According to RPBE, ordered PtGe0.5Si0.5 (#26) (at the lattice parameters of Ni2GeSi) has a density of states within about 0.2 eV of the Fermi level of 0.187 states/eV per atom.
According to MEAM (force field), CoNi3 (#166) (remark: without LO-TO splitting) has a highest zone-center phonon of 308 cm-1.
At the PET-OMAD-S (machine-learned potential) level, B4 MgO (biaxially strained by -1% in the (10-10) plane) shows an energy relative to the unstrained cell of 1.058 meV/atom and a mean in-plane stress, positive in tension of -1.393 GPa.
At the PBE+D3 level, GeC (#166) shows a calculated smallest direct gap of 1.288 eV.
At the GGA-PBE level, TmTb2Co3Al8 (#71) shows a volume of 17.7 Å³/atom.
At the HSE06@PBE level, ordered In0.2Ga0.8N (#44) shows a calculated smallest direct gap of 1.944 eV. In the lab, In0.2Ga0.8N (alloy, P63mc) shows a band gap of 2.66 eV (film, 45 nm, band-edge photoluminescence peak).
At the GGA-PBE level, Zn6GaBi (#166) shows a volume of 18.6 Å³/atom.
At the r²SCAN level, ζ′-Au5Sn (biaxially strained by -0.8% in the (10-10) plane) shows a volume of 18.4 Å³/atom. Experimentally, unstrained Au5Sn (R32) has a volume of 17.88 Å³/atom (diffraction).
At the MACE-MPA-0+D3(BJ) (machine-learned potential) level, pyrochlore Bi2Ru2O7 (-1.5% biaxial strain parallel to (110), zero out-of-plane strain) shows an energy relative to the unstrained cell of 7.100 meV/atom and a mean in-plane stress, positive in tension of -6.183 GPa.
At the MACE-MPA-0 (machine-learned potential) level, ScLuIn2O6 (#164) (remark: without LO-TO splitting) shows a highest zone-center phonon of 591 cm-1.
According to GGA-PBEsol, Cs2GeCl6 (Fm-3m) (-0.75% biaxial strain in the (001) plane) has a static dielectric constant of 5.7.
According to GGA-PBEsol, NiO (#166) (biaxially strained by +3% in the (11-20) plane) has a lattice constant a of 2.967 Å, a lattice constant c of 7.303 Å, a density of 6.899 g/cm³, a mean distance to the nearest neighbour of 2.060 Å, a shortest distance from Ni to its first shell of neighbours of 2.060 Å and a longest distance from Ni to its first shell of neighbours of 2.122 Å. As measured, unstrained NiO (NaCl type, rhombohedrally distorted, R-3m) has a = 4.18 Å. As measured, unstrained NiO (trigonal, R-3m) has a density of 6.79 g/cm³ (296 K, X-ray density).
At the GGA-PBEsol level, Zr2PO (R-3m) (at 7.5 GPa) shows a calculated band gap of 0.00 eV.
According to GGA-PBEsol, Co6Pd (#12) (biaxially strained by -2% in the (100) plane) has a magnetic moment of 1.45 μB/atom.
At the PBE+U level, Cu2CoF6 (#164) shows a magnetic moment of 0.56 μB/atom.
At the r²SCAN level, a two-dimensional crystal of WVS2Te2 (remark: doubtful) shows a work function of 4.64 eV.
At the PET-OMat-S (machine-learned potential) level, ordered Ga0.5Al0.5As0.5Sb0.5 (#156) shows a lowest optical phonon at the zone centre (negative if imaginary) of 55.48 cm⁻¹.
At the GGA-PBE level, α-Ta5Si3 (biaxially strained by -1% in the (110) plane) shows a volume of 15.8 Å³/atom. As measured, unstrained Ta5Si3 (I4/mcm) has a volume of 15.44 Å³/atom (diffraction).
According to GGA-PBE, ordered InP0.25As0.75 (#156) has a density of 5.166 g/cm³, a mean distance to the nearest neighbour of 2.638 Å, a lattice constant a of 4.322 Å, a lattice constant c of 14.21 Å and a mean distance from the In site to its 4 nearest neighbours of 2.653 Å.
At the GGA-PBE level, MgSnSb2 (#46) shows a volume of 27.6 Å³/atom.
According to PBE+D3(BJ), MoSeTe (P-3m1) (-3.6% biaxial strain in the (0001) plane, other dimensions held) (remark: without LO-TO splitting) has a highest zone-center phonon of 332 cm-1.
At the GGA-PBEsol level, Ti5Pt5Ge3Si2 (R3m) (-1.2% biaxial strain in the (0001) plane) shows a volume of 16.8 Å³/atom.
At the SevenNet-l3i5 (machine-learned potential) level, Ba2TiRuO6 (#225) shows a volume of 13.2 Å³/atom.
At the GGA-PBEsol level, Hf5N5O2 (C2/m) (-1.5% uniaxial strain along [010]) shows a density of states within about 0.4 eV of the Fermi level of 0.112 states/eV per atom, an energy relative to the unstrained cell of 4.325 meV/atom and a uniaxial stress, positive in tension of -8.063 GPa.